Calculated properties

formula, space group, case, measured, functional, remark, result
ordered Sc0.375In0.375Al0.125Ga0.125N, P2/m, -, -, DFT (r2SCAN), -, density 6.346 g/cm³; mean distance to the nearest neighbour 2.193 Å; lattice constant a 5.461 Å; lattice constant b 6.347 Å; lattice constant c 5.519 Å; β of the conventional cell 109.8 °
lithium indium arsenide (LiInAs), P-3m1, -, -, DFT (r2SCAN), doubtful: the gap is so narrow that the bands may be inverted, hole mass (harmonic mean over directions) 0.086 m_e
SnZn4Te5, P3m1, -, -, DFT (LDA), doubtful: it includes the strain energy of another functional's geometry, formation energy -0.26 eV per atom
ordered BaAl2Si1.5Sn0.5, P-4m2, -, -, SG4, -, lowest optical phonon at the zone centre (negative if imaginary) 60.93 cm⁻¹
intermetallic TaW4, I4/mmm, -, -, r2SCAN+SOC, -, volume 16.3 Å³ per atom
Ca6AgAuGa4, I4/mmm, -, -, PET-OMat-S (machine-learned potential), without LO-TO splitting, highest zone-center phonon 202 cm⁻¹
tantalum ruthenium boride (TaRu3B), Pm-3m, -, -, HSE03+SOC, -, density of states within about 0.2 eV of the Fermi level 0.207 states/eV per atom
RbAg2PS4, I-42m, -, -, DFT-PBEsol, -, hole mass (harmonic mean over directions) 0.588 m_e; shear modulus (Hill average) 14.30 GPa; Young's modulus (Hill average) 38.83 GPa; elastic constant C11 75.88 GPa; elastic constant C12 57.55 GPa
titanium rhodium arsenide (TiRhAs), F-43m, -, -, DD-PBE0, -, calculated band gap 1.18 eV
KIF2, P63/mmc, under biaxial strain of -3% in the (10-10) plane, -, HSEsol, without LO-TO splitting, highest zone-center phonon 498 cm⁻¹
intermetallic Rb2KAu3Bi2, R-3m, under 1 GPa, -, DFT-PBEsol, doubtful, mean electronic relative permittivity 12.73; long-wavelength refractive index (mean over directions) 3.568
scandium aluminum nitride (Sc2AlN3), P-3m1, under biaxial strain of -1.5% in the (0001) plane, -, evGW0@PBEsol, -, calculated band gap 1.58 eV
intermetallic Li5AgCu4, Cmmm, -, -, PET-OMat-S (machine-learned potential), -, lowest optical phonon at the zone centre (negative if imaginary) 60.30 cm⁻¹
intermetallic Mn2IrSn, F-43m, -, "Mn2IrSn (inverse tetragonal Heusler, I-4m2): saturation moment per atom = 0.375 μB (1.8 K, SQUID magnetometry)", hybrid DFT (HSE06), not the ground state, magnetic moment 2.25 μB per atom
tetragonal silicon disulfide, -, "+2.25% strain along [110], no Poisson relaxation", -, AM05, -, "energy relative to the unstrained cell 1.339 meV/atom; uniaxial stress, positive in tension 0.838 GPa"
intermetallic ScTiCu, P4/nmm, -, -, BEEF-vdW, -, formation energy -0.10 eV per atom
CoNiCu2, I-4m2, -, -, DFT-PBEsol, -, elastic constant C12 169.4 GPa; elastic constant C13 170.9 GPa; elastic constant C33 254.4 GPa; elastic constant C44 118.9 GPa; largest spin moment on one atom 1.559 μB; Poisson's ratio (Hill average) 0.327
PbSnTe2, R-3m, -, -, DFT (r2SCAN), -, calculated smallest direct gap 0.572 eV
ScInAl2O6, P-3m1, at 12 GPa, -, DFT-PBEsol, -, calculated band gap 3.33 eV
WRuCoNi, Pmmm, -, -, DFT-PBEsol, -, lowest optical phonon at the zone centre (negative if imaginary) 128.6 cm⁻¹
lanthanum nickel platinum silicide (La4Ni3PtSi4), C2, -, -, MACE-MPA-0 (machine-learned potential), -, bulk modulus 81 GPa
intermetallic ScHf4Ti, Amm2, under biaxial strain of -2.4% in the (100) plane, -, TM, -, "density of states within about 0.2 eV of the Fermi level 0.716 states/eV per atom; energy relative to the unstrained cell 16.95 meV/atom; mean in-plane stress, positive in tension -5.260 GPa"
Li2RbBN2, I4/mmm, -, -, DFT-PBEsol, -, volume 12.2 Å³ per atom
ordered Mg0.25Cd0.75S0.5Te0.5, P3m1, -, -, DFT (LDA), -, formation energy -0.60 eV per atom
intermetallic TiRuAl5, P4/mmm, -, -, PET-OMAD-S (machine-learned potential), -, shear modulus (Hill average) 63.14 GPa; Young's modulus (Hill average) 159.6 GPa; elastic constant C11 196.1 GPa; elastic constant C12 52.13 GPa; elastic constant C13 81.64 GPa; elastic constant C33 191.5 GPa
GeClI, Pnma, -, -, evGW0@PBEsol, -, calculated band gap 3.65 eV
Ca2BN2H, R-3m, -, -, M06-SX, -, calculated smallest direct gap 4.537 eV
ordered Mg0.25Cd0.25Zn0.5S, P-42m, under biaxial strain of -1% in the (001) plane, -, PET-OMAD-S (machine-learned potential), without LO-TO splitting, highest zone-center phonon 362 cm⁻¹
Ca2FeAgO6, R-3, on the lattice of Sr2FeAgO6, -, MS-PBEl, -, magnetic moment 0.38 μB per atom
Cd4BeSe3Te2, Imm2, under 2 GPa, -, DFT-PBEsol, -, volume 26.9 Å³ per atom
intermetallic Rh4Sn7Pb, P-43m, -, -, hybrid DFT (HSE06), -, formation energy -0.48 eV per atom
MgCaPO4F, C2/c, "[100], [010] shear strain component = +3.38%", -, DFT-PBEsol, without LO-TO splitting, highest zone-center phonon 1042 cm⁻¹